According to DFT-PBEsol, LiVTe2 in R-3m has a formation enthalpy of -0.50 eV/atom.
According to HSEsol, VReTe4 in P-6m2 (at 0.5 GPa) has a net magnetization of 0.33 μ_B/atom.
According to DFT-PBE, the cesium silver oxide CsAgO in I4/mmm has a cell volume per atom of 28.5 Å^3/atom. As measured, it has a volume of 26.96 Å³/atom (diffraction).
At the DFT-PBEsol level, tetragonal WO3 in P4/nmm (remark: doubtful) shows a calculated min. direct gap of 0.528 eV. Measurements on WO3 (P21/c) find a smallest direct gap of 3.5 eV (direct optical gap, photoelectrochemical).